crystal; space group; functional; result; lab value
rock-salt CsF; -; rVV10; "isotropic shear modulus 11.4 GPa; isotropic Young's modulus 30.2 GPa; isotropic Poisson's ratio 0.326; elastic constant C11 58.5 GPa; elastic constant C12 14.1 GPa; elastic constant C13 14.1 GPa"; shear modulus 9.61 GPa (NaCl structure, polycrystal, 298 K, Voigt-Reuss-Hill average of single-crystal constants, from single-crystal elastic constants), Young's modulus 25.41 GPa (NaCl structure, polycrystal, 298 K, Voigt-Reuss-Hill average of single-crystal constants, from single-crystal elastic constants), Poisson's ratio 0.318 (Voigt-Reuss-Hill average of Haussühl's measured elastic constants), C11 50.8 GPa (300 K), C12 13.8 GPa (NaCl structure)
rutile MnF2; P42/mnm; LAK; energy of formation -3.12 eV per atom; formation enthalpy -189 kcal/mol (single crystal, 298 K)